Calculated properties

PET-OMat-S+D3(BJ) (machine-learned potential) run on zirconium disulphide (P-3m1), biaxially strained by -2.25% in the (0001) plane finished: volume = 21.0 Å³/atom
PET-OMAD-S (machine-learned potential) run on tetragonal hafnium(IV) oxide, biaxially strained by +2.25% in the (001) plane (remark: without LO-TO splitting) finished: top optical phonon = 630 cm-1; vs observed: unstrained HfO2 (P21/c): highest zone-centre phonon = 773 cm⁻¹ (Raman scattering)
MACE-MPA-0+D3(BJ) (machine-learned potential) run on GaO3Sc (C2/m) finished: energy of formation = -2.86 eV/atom
GGA-PBEsol run on AlGaN2 (P-4m2) finished: volume = 10.9 Å³/atom
GGA-PBE run on lithium aluminium oxide (P3m1) (remark: without LO-TO splitting) finished: top optical phonon = 857 cm-1
GGA-PBE run on sulvanite-type Cu3TaSe4 (P-43m) finished: lattice constant a = 5.738 Å, density = 6.044 g/cm³, mean distance to the nearest neighbour = 2.466 Å; vs observed: a = 5.664 Å (powder)
GGA-PBEsol run on Al2GaInSe6 (R3) finished: lattice constant a = 6.541 Å, lattice constant c = 17.61 Å, density = 5.439 g/cm³, mean distance to the nearest neighbour = 2.544 Å, shortest distance from Se to its first shell of neighbours = 2.527 Å, longest distance from Se to its first shell of neighbours = 2.820 Å
revPBE+D3(BJ) run on Bi2SeTe (P3m1), biaxially strained by +0.75% in the (0001) plane finished: volume = 30.7 Å³/atom
HSE06@PBE run on AsGa3O12P2 (C2) finished: calculated band gap = 5.92 eV
RPBE run on AlGaP2 (P3m1) finished: mean electron mass = 0.15 m_e
r²SCAN run on MnTi3 (Pm-3m) (remark: doubtful) finished: density of states within about 0.2 eV of the Fermi level = 0.958 states/eV per atom, mean Fermi velocity = 2.823 10⁵ m/s, spin polarisation near the Fermi level = -22.09 %, largest spin moment on one atom = 3.747 μB
r²SCAN run on 2H delafossite copper indium oxide finished: calculated band gap = 0.79 eV